Q: What does DSH give for rock-salt YN [Fm-3m]?
A: The calculated min. direct gap is 1.627 eV.
Experimentally, it has a smallest direct gap of 1.45 eV (powder, optical absorption edge).

Task: estimate the PET-OMat-S+D3(BJ) (machine-learned potential) result for Ga2SeS [R3m] (+1% biaxial strain in the (0001) plane).
Answer: mean atomic volume 23.3 Å^3/atom

Task: estimate the HSE06 result for ordered RbInAs0.75P0.25 [#1].
Answer: conduction-band effective mass 0.22 m_0

Q: What does PET-OMAD-S (machine-learned potential) give for HgZnSe2 [Pmc21]?
A: The bulk modulus B0 is 56 GPa.

Q: What does SOGGA give for Mn2NiAl3 [#123]?
A: The density of electronic states g(E) within roughly 0.2 eV on either side of the Fermi level is 0.496 states/eV per atom, the degree of spin polarisation around EF is -29.65 %, the max. atomic spin moment ms is 2.139 Bohr magnetons, the E_MCA (positive: easy axis, negative: easy plane) is 0.118 meV/atom, the magnetocrystalline anisotropy constant K (K > 0 for an easy axis) is 1.539 MJ/m³ and the orbital magnetic moment μL of the most magnetic species is 0.029 Bohr magnetons.

Task: estimate the SevenNet-l3i5 (machine-learned potential) result for CuMoSe4 [#1] (P1 ordered phase, 50% dissimilar pairs).
Answer: mean atomic volume 20.5 Å^3/atom

Task: estimate the HISS+SOC result for C6H5BrN2 [P-1].
Answer: calculated min. direct gap 3.390 eV

Q: What does SG4 give for Ir7Hg [#225] (lattice fixed to that of Ir7In)?
A: The longitudinal wave velocity of the polycrystalline aggregate is 5.150 km/s, the transverse sound velocity vt of the polycrystalline aggregate is 2.795 km/s and the θD from the mean sound velocity is 380.2 K.

Task: estimate the HSE06+BSE result for chalcopyrite LiGaSe2.
Answer: refractive index n at 589 nm with electron-hole interaction 2.679

Q: What does PBEsol give for FeCo3Ni4 [#71] (+1.6% biaxial strain parallel to (100), zero out-of-plane strain)?
A: The calculated bandgap energy is 0.00 eV.

Task: estimate the SevenNet-l3i5 (machine-learned potential) result for ScInS2 [#160].
Answer: lowest optical phonon frequency at Γ (imaginary shown as negative) 22.47 cm^-1

Task: estimate the PBEsol result for LuZrFeGe2 [#12].
Answer: density of electronic states g(E) within roughly 0.2 eV on either side of the Fermi level 0.675 states/eV per atom

Q: What does PBEsol give for Ga2RuIr [#225]?
A: The density of electronic states g(E) within roughly 0.2 eV on either side of the Fermi level is 0.348 states/eV per atom, the Voigt–Reuss–Hill shear modulus is 105.8 GPa, the E_Hill is 276.8 GPa, the single-crystal elastic constant C11 is 384.0 GPa, the single-crystal elastic constant C12 is 167.6 GPa and the single-crystal elastic constant C44 is 104.3 GPa.

Task: estimate the PBEsol result for Lu2Cu2SrPbS6 [#38].
Answer: conduction-band effective mass 0.62 m_0

Q: What does SevenNet-0 (machine-learned potential) give for Cs4SrCaMg2Bi4 [C2] (remark: doubtful: it relaxed to a cell whose proportions differ from the given one's by over 8%)?
A: The mean atomic volume is 44.6 Å^3/atom.

Task: estimate the PBEsol result for Co2Se3 [#148].
Answer: magnetic moment per atom 0.13 μB per atom

Task: estimate the rVV10 result for Mn2Ir4TlAl [#123] (remark: not the ground state).
Answer: longitudinal wave velocity of the polycrystalline aggregate 4.438 km/s, transverse sound velocity vt of the polycrystalline aggregate 2.320 km/s and θD from the mean sound velocity 311.6 K

Task: estimate the r²SCAN result for Cu4ZnPb [#2].
Answer: formation enthalpy 0.13 eV atom⁻¹

Task: estimate the r²SCAN result for N-Nb2O5 (-3.6% equibiaxial strain in (001)) (remark: doubtful: the cell isn't fully relaxed).
Answer: energy relative to the unstrained structure 44.35 meV/atom and average in-plane stress (σxx + σyy)/2 (tensile > 0) -13.76 GPa

Q: What does PBEsol+SOC give for Mg2MnIBr5 [#8] (AFM, alternating (001) planes) (remark: doubtful: it includes the strain energy of another functional's geometry)?
A: The total energy relative to the ferromagnetically initialized calculation is -2.58 meV per Mn atom.

Task: estimate the PET-OMat-S (machine-learned potential) result for Pt3Ni4Sn [#12].
Answer: lowest optical phonon frequency at Γ (imaginary shown as negative) 73.63 cm^-1

Task: estimate the r²SCAN result for ordered Ba0.5Sr0.5InAlTe4 [#89].
Answer: calculated min. direct gap 1.426 eV

Q: What does PBEsol0 give for LaVS4 [#88]?
A: The calculated bandgap energy is 2.24 eV.

Task: estimate the HSEsol result for an isolated sheet of InI3.
Answer: ionization potential 7.08 eV

Task: estimate the PBEsol result for CdMnTe2 [Cm] (-1% biaxial strain in the (001) plane).
Answer: magnetic moment per atom 0.00 μB per atom

Task: estimate the r2SCAN+D3(BJ) result for S [#2] (at p = 1.5 GPa).
Answer: longest S–X distance (X = first-shell neighbor) 2.050 Å and (V − V0)/V0 -9.352 %

Q: What does r²SCAN give for ordered Hf2Te0.5S0.5 [#38]?
A: The calculated bandgap energy is 0.00 eV.

Q: What does LDA give for ordered Al0.25Ga0.75SBr [#8] (lattice fixed to that of AlGa3S4I4)?
A: The conduction-band effective mass is 0.36 m_0.

Task: estimate the r2SCAN+SOC result for AgBiTe [#15] (remark: doubtful: it includes the strain energy of another functional's geometry).
Answer: formation enthalpy -0.03 eV atom⁻¹

Task: estimate the PBEsol result for LiNbIrIn [F-43m] (remark: without LO-TO splitting).
Answer: ω_max(Γ) 414 cm^-1

Task: estimate the optB86b-vdW result for Sn9Si2C [#156].
Answer: density of electronic states g(E) within roughly 0.4 eV on either side of the Fermi level 0.221 states/eV per atom

Q: What does HSE06 give for rhombohedral BiAlO3 [#161] (-2.4% uniaxial strain parallel to [11-20])?
A: The calculated min. direct gap is 4.025 eV, the mh* (harmonic average over directions) is 1.400 m_0, the energy relative to the unstrained structure is 4.182 meV/atom and the axial stress under uniaxial loading (tensile positive) is -4.906 GPa.